Simulation summary

orthorhombic intermetallic La2Co3 in Immm, no. 71 / r²SCAN / average volume per atom 19.9 Å³/atom; vs observed: La2Co3 (Cmce): volume = 19.59 Å³/atom (diffraction)
K3Ag3CdBr8 in R-3m / r2SCAN+rVV10 / effective mass of conduction electrons within the a–b plane 0.36 mₑ / electron effective mass along c 0.40 mₑ
La3Nb2N6 in I4/mmm / r²SCAN / R at λ = 450 nm 31 % / R at λ = 550 nm 31 % / R at λ = 633 nm 25 % / R at λ = 650 nm 24 %
BaAg3In in I4mm / r²SCAN / average volume per atom 26.2 Å³/atom
monoclinic C5H12F5N2P in Cc, no. 9 / r2SCAN+rVV10 / electric field gradient (EFG) V_zz at phosphorus nuclei -3.67 ×10²¹ V/m² / P-site field-gradient asymmetry parameter 0.21
triclinic Bi3O5 (bismuth oxide) in P-1, no. 2 / r2SCAN shifted to the HSE06 gap / index of refraction at 589 nm for light polarized almost perpendicular to the ac-plane 2.43 / refractive index n at 26° from [100] (λ = 589 nm) 2.48 / refractive index (589 nm, 25° from c) 2.86
monoclinic K2Tl2MnO6 (potassium thallium manganese oxide) in C2/m, no. 12 / HSE / calculated minimum direct band gap 2.58 eV / calculated band gap in the presence of spin-orbit coupling 2.58 eV
D022 HfAl3 in I4/mmm / r²SCAN / mean Bader atomic volume of hafnium 17.0 Å3 / mean Bader atomic volume of aluminum 17.0 Å3
triclinic AuAlTe2 (gold aluminum telluride) in P1, no. 1 / r2SCAN+rVV10 / shortest Au–Al distance 2.52 Å / shortest Al–Te distance 2.59 Å
monoclinic KMo2S4 (potassium molybdenum sulfide) in P2, no. 3 / r²SCAN / energy separation between the two highest valence bands 0.01 eV
orthorhombic GdAsS in Pnma, no. 62 / r²SCAN / enthalpy of formation -1.77 eV per atom
monoclinic ZrGe2F8 in C2/m, no. 12 / r2SCAN+rVV10 / band gap pressure coefficient -118 meV/GPa / calculated ∂E_g/∂(ln V) 2.78 eV / calculated dE_g^dir/d ln V 3.02 eV / K 23.7 GPa